Simulation summary

Formula & Symmetry & Case & Theory & Calculated smallest valence-to-conduction band gap at the same k-point [eV] & lab value \\
\hline
WMoS₂Se₂ & Pm & under uniaxial strain of +4.5% in the [100] direction, other dimensions fixed & DFT-r2SCAN & 1.531 & WMoS2Se2 (alloy, P63/mmc): optical gap = 1.74 eV (nanostructure, UV-Vis absorbance) \\
ordered AlSe₀.₂₅S₀.₇₅ & P3m1 & - & DFT (LDA) & 2.233 & - \\
WMoO4 & P-6m2 & -1% uniaxial strain along [1-100] & GW (G₀W₀@PBEsol) & 2.039 & - \\
CuGaPCl & I2₁2₁2₁ & biaxial ε∥ = +1%, (100) plane & SCAN & 1.187 & - \\